Simulation summary

When B20 iron monosilicide (uniaxial strain ε = -3% along [001]) is calculated with PBEsol, the elastic strain energy is 11.34 meV/atom.

When Si<sub>2</sub>CGe in P3m1 (-2% biaxial strain parallel to (10-10)) is calculated with PBE (remark: doubtful), the elastic strain energy is 8.219 meV/atom.

When Al<sub>2</sub>Cu<sub>4</sub>Pt in R3m (uniaxial strain ε = +0.8% along [0001]) is calculated with PBEsol, the lattice constant a is 2.698 Å, the unit cell dimension c is 44.00 Å, the mass density is 9.039 g/cm³, the mean nearest-neighbor separation is 2.546 Å, the min. Pt–1NN distance is 2.646 Å and the largest Pt–ligand distance in the first coordination shell is 2.698 Å.

When VTi<sub>3</sub>C<sub>2</sub>N<sub>2</sub> in R3m is calculated with PBEsol, the N(E) within ~0.2 eV of E<sub>F</sub> is 0.402 states/eV per atom.

When hcp Mg in P63/mmc (-1.5% biaxial strain in the (10-10) plane) is calculated with PBEsol, the atomic volume is 21.9 Å^3/atom. When unstrained Mg (P63/mmc) is measured, the volume is 23.24 Å³/atom (diffraction).

When Sn4PtSe10 in P-3m1 (+2% uniaxial strain along [11-20]) is calculated with rev-vdW-DF2, the calculated bandgap energy is 0.00 eV.

When TiZrSr<sub>2</sub>O<sub>6</sub> in Fm-3m is calculated with r²SCAN, the mass density is 5.209 g/cm³, the mean nearest-neighbor separation is 2.146 Å, the lattice constant a is 8.058 Å and the average Sr-site bond length (8 nearest neighbors) is 2.850 Å.

We ran GFN1-xTB (tight binding) on SiSn in R3m and found that its atomic volume is 27.5 Å^3/atom.

We ran MACE-MPA-0 (machine-learned potential) on NiAlLa<sub>2</sub>O<sub>6</sub> in P4/mmm and found that its Voigt–Reuss–Hill shear modulus is 101.8 GPa, its Young's modulus (Voigt–Reuss–Hill average) is 257.5 GPa, its elastic stiffness constant C<sub>11</sub> is 309.9 GPa, its elastic stiffness constant C<sub>12</sub> is 121.5 GPa, its elastic stiffness constant C<sub>13</sub> is 128.0 GPa and its elastic stiffness constant C<sub>33</sub> is 270.3 GPa.

When a 2D form of InAuTe<sub>2</sub> is calculated with PBE, the calculated bandgap energy is 0.00 eV.

When ZnSiN2 in R3m (+1.6% biaxial strain in the (0001) plane) is calculated with PET-OMAD-S (machine-learned potential), the elastic strain energy is 6.204 meV/atom and the average in-plane stress (tensile positive) is 5.916 GPa.

When IrMn<sub>3</sub> in P6<sub>3</sub>/mmc is calculated with PBE (remark: without LO-TO splitting), the highest-frequency Γ mode without LO–TO splitting is 291 cm⁻¹.

When Al<sub>3</sub>PAs<sub>2</sub> in I-4m2 is calculated with PET-MAD-S 1.6 (machine-learned potential), the atomic volume is 22.1 Å^3/atom.

We ran PBEsol on Cu<sub>2</sub>TaYSi<sub>4</sub> in P4mm (+1.6% biaxial strain parallel to (110)) and found that its lattice constant a is 3.651 Å, its unit cell dimension c is 9.523 Å, its mass density is 6.663 g/cm³, its mean nearest-neighbor separation is 2.515 Å, its min. Cu–1NN distance is 2.359 Å and its largest Cu–ligand distance in the first coordination shell is 2.613 Å.

When Sn<sub>4</sub>PbSe<sub>5</sub> in I4/mmm is calculated with PBEsol, the mass density is 6.678 g/cm³, the mean nearest-neighbor separation is 2.961 Å, the lattice constant a is 4.231 Å, the unit cell dimension c is 29.92 Å and the average Se-site bond length (6 nearest neighbors) is 2.992 Å.

We ran MACE-MPA-0 (machine-learned potential) on InNbO4 in Cmmm and found that its E<sub>f</sub> is -2.30 eV atom⁻¹.